Simulation summary

compound	symmetry	measured	theory	result
Mn4Fe11Ga5	I4/m	-	r2SCAN	calculated density 7.60 g/cc; formation energy with respect to competing phases 81 meV per atom; cohesive energy 3.97 eV atom⁻¹; N(EF) 0.90 per eV per atom
Ta3Ni20B6	Fm-3m	-	r2SCAN	formation energy -0.38 eV atom⁻¹
rhodium(III) oxide hydroxide	Pmn2_1	-	HSE06	computed Eg^dir 3.24 eV
LaNi3CuAl	P2/m	-	r2SCAN	calculated density 7.46 g/cc; formation energy with respect to competing phases 21 meV per atom; cohesive energy 4.60 eV atom⁻¹; N(EF) 0.70 per eV per atom
LaLu(BO3)2	P21/m	-	PBE	magnetic moment per atom 0.00 μ_B/atom
potassium iodide	Fd-3m	KI (Fm-3m): volume 44.09 Å³/atom (diffraction)	PBE	cell volume per atom 42.9 Å³/atom
Na5InS4	P-42_1c	-	r2SCAN	magnetic moment per atom 0.00 μ_B/atom
MnRhZn2	Fm-3m	-	r2SCAN	max. atomic moment 3.83 μB; net magnetization 0.00 T; magnitude of the spin polarization at the Fermi level 0.0 %; energy gain of the FM state over the most stable alternative spin configuration -53 meV per magnetic atom
TlCaHfF7	Cmcm	-	HSE06	computed Eg^dir 6.87 eV; calculated density 5.54 g/cc; formation energy with respect to competing phases -10 meV per atom
Co6IrPd	Fm-3m	-	r2SCAN	max. atomic moment 2.12 μB; net magnetization 1.59 T; magnitude of the spin polarization at the Fermi level 57 %; energy gain of the FM state over the most stable alternative spin configuration 153 meV per magnetic atom
Cs2ThF6	P-3	-	PBEsol	computed Eg^dir 6.69 eV
RbAg3Br4	I-42m	-	r2SCAN	formation energy -0.81 eV atom⁻¹